DFT results

Calculations on ordered GaP$_{0.2}$As$_{0.6}$Sb$_{0.2}$ (Imm2, #44) with PET-OMAD-S (machine-learned potential) yield a volume of 23.2 Å³/atom.

With PBEsol+D3(BJ), we obtain for BaCu2GeS4 (I-42m) a volume of 19.9 Å³/atom. When BaCu2GeS4 (P31) is measured, the volume is 21.65 Å³/atom (diffraction).

With PET-OMat-S (machine-learned potential), we obtain for TaCrGe (P$\bar{6}$2m, #189) a volume of 14.7 Å³/atom.

With r2SCAN+rVV10, we obtain for TlNbOBr$_4$ (C2, #5) (ε$_{biax}$ = +0.8% in the (010) plane) a volume of 27.4 Å³/atom.

Calculations on Zr3VO (Cmcm) (no spin) with DFT-PBEsol yield a volume of 16.5 Å³/atom.

With DFT-r2SCAN, we obtain for BaAgBr6 (C2/m) a volume of 31.6 Å³/atom.

Calculations on Ba3SrTaNbO9 (P3m1) (+2% biaxial strain in the (0001) plane) with DFT-PBEsol yield a volume of 15.6 Å³/atom.

Calculations on TaTiAl$_6$ (Cmme, #67) (8 GPa) with PET-OMAD-S (machine-learned potential) yield a volume of 14.6 Å³/atom.

With vdW-DF3-opt2, we obtain for palladium monoselenide (P6$_3$/mmc, #194) a volume of 18.4 Å³/atom. In experiments on PdSe (P42/mbc), the volume is 19.50 Å³/atom (153 K, diffraction).

Calculations on AlB2-type hafnium diboride (P6/mmm, #191) (under uniaxial strain of +3% in the [0001] direction) with CHGNet 0.3.0 (machine-learned potential) yield a volume of 10.1 Å³/atom. In experiments on unstrained HfB2 (P6/mmm), the volume is 9.90 Å³/atom (diffraction).

Calculations on H$_8$N$_2$ClF (F$\bar{4}$3m, #216) (7.5 GPa) with PET-MAD-S 1.6+D3(BJ) (machine-learned potential) yield a volume of 6.5 Å³/atom.

Calculations on Fr$_3$CuAg$_2$Bi$_2$ (C2/m, #12) (C2/m ordering, 33% unlike pairs) with DFT-PBEsol yield a volume of 37.5 Å³/atom.

Calculations on TiMn$_2$S$_6$ (C2/m, #12) (4 GPa) with rev-vdW-DF2 yield a volume of 16.5 Å³/atom.

Calculations on Ge3Si4C5 (P3m1) with DFT-PBEsol yield a volume of 12.5 Å³/atom.

Calculations on AlB2-type chromium diboride (ε$_{biax}$ = -1% in the (0001) plane) with DFT-PBEsol yield a volume of 7.3 Å³/atom. Measurements on unstrained CrB2 (P6/mmm) find a volume of 7.82 Å³/atom (diffraction).

With DFT-r2SCAN, we obtain for MnPdP (P$\bar{6}$2m, #189) (↑↑ spin arrangement) (remark: doubtful) a volume of 14.6 Å³/atom.

Calculations on Hg2Ge2PAs3 (C2) (C2 order with 42% unlike pairs) with SevenNet-l3i5 (machine-learned potential) yield a volume of 25.8 Å³/atom.

With HSE06+D3, we obtain for cinnabar-type mercury monoxide a volume of 17.3 Å³/atom. Experiment gives HgO (Imm2) a volume of 16.13 Å³/atom (diffraction).

With DFT-r2SCAN, we obtain for PdIn5 (P4/mmm) a volume of 25.1 Å³/atom.

Calculations on Ti2Cu3 (P4/nmm) with SevenNet-l3i5 (machine-learned potential) yield a volume of 13.8 Å³/atom. In experiments on it, the volume is 13.67 Å³/atom (diffraction).

With DFT-PBEsol, we obtain for Hf$_6$PtSn (P3, #143) a volume of 19.9 Å³/atom.

Calculations on Zr$_4$CuNi (I422, #97) with PET-OMat-S (machine-learned potential) yield a volume of 18.7 Å³/atom.

Calculations on TaPt$_2$Se$_3$Te$_3$ (Cm, #8) (4 GPa) with rVV10 yield a volume of 23.7 Å³/atom.

Calculations on ordered Hf$_{0.5}$Zr$_{0.25}$Ti$_{0.25}$N (C2/m, #12) (under uniaxial strain of +2% in the [100] direction) with DFT-r2SCAN yield a volume of 11.3 Å³/atom.